compound, space group, theory, remark, volume [Å³/atom], experiment
IrNiCuAg4, Cm, MACE-MPA-0 (machine-learned potential), -, 15.5, -
monoclinic Cd₃Zn₂HgO₆, C2/m, PBEsol+D3, -, 11.9, -
Cs2Na2LiBr5, C2/m, DFT-r2SCAN, -, 33.7, -
monoclinic Y₄N₂STeSe, Cm, DFT-r2SCAN, -, 23.2, -
orthorhombic ordered Ta₀.₅Nb₁.₅C, Pmn2₁, r²SCAN+rVV10, -, 13.9, -
tetragonal RhSbO₄, I4₁md, DFT-r2SCAN, -, 11.2, -
WC-type vanadium nitride, -, DFT-PBEsol, -, 8.3, VN (Fm-3m): volume = 8.77 Å³/atom (diffraction)
monoclinic Ti₃Ni₂Pt₂Bi₄, C2, DFT-HSE06, -, 20.9, -
monoclinic CaTi₂WO₈, C2/m, PET-OMAD-S (machine-learned potential), doubtful: it relaxed to a cell whose proportions differ from the given one's by over 8%, 11.6, -
triclinic Fe₅Ni, P-1, DFT-r2SCAN, -, 11.6, -
orthorhombic Pd₃Au₅, Cmmm, DFT-r2SCAN, -, 16.5, -
orthorhombic FePtCu, Imm2, PET-OMat-S (machine-learned potential), -, 13.3, -
MnNi5, Cmmm, MACE-MPA-0 (machine-learned potential), -, 11.3, -
monoclinic Y₂V₂O₇, C2/m, DFT-PBEsol, -, 14.2, -
trigonal ordered Mg₀.₂₅Cd₀.₇₅Se₀.₇₅Te₀.₂₅, P3m1, MACE-MPA-0 (machine-learned potential), -, 31.2, -
tetragonal WAl₃, I4/mmm, EAM (force field), -, 16.8, -
Na2HgF4, C2/m, PET-MAD-S 1.6 (machine-learned potential), -, 14.9, -
orthorhombic ordered Na₀.₈Li₀.₂I, Immm, PET-OMat-S (machine-learned potential), -, 33.4, -
rhombohedral AgCu₂Al₄, R-3m, DFT-r2SCAN, -, 14.8, -
tetragonal La₂Y₂Ge₂O, I4/mmm, MACE-MPA-0 (machine-learned potential), -, 24.5, -
monoclinic ordered SrSi₀.₅Ge₀.₅F, Cm, DFT-PBEsol, -, 20.1, -
monoclinic Ni₃RuCo₄Si₃Ge, Pm, DFT-HSE06, doubtful, 11.6, -
tetragonal Ni₃Cu, P4/mmm, MEAM (force field), -, 11.1, -
Ba3Mg3CuAu2, P-62m, DFT-PBEsol, -, 28.0, -